{"formula": "orthorhombic LSAO (SrLaAlO4)", "sg": "Cmcm, orthorhombic", "xc": "r2SCAN meta-GGA", "bulk modulus B [GPa]": 159}
{"formula": "rhombohedral Rh4InSn3", "sg": "R3, rhombohedral", "xc": "r2SCAN meta-GGA", "bulk modulus B [GPa]": 160}
{"formula": "rhombohedral Ni2Pt2H", "sg": "R-3m, rhombohedral", "xc": "r2SCAN meta-GGA", "bulk modulus B [GPa]": 225}
{"formula": "rock-salt zinc(II) oxide", "xc": "r2SCAN meta-GGA", "bulk modulus B [GPa]": 193, "experiment": "bulk modulus = 191 GPa (powder, 300 K, X-ray P-V-T Birch-Murnaghan fit)"}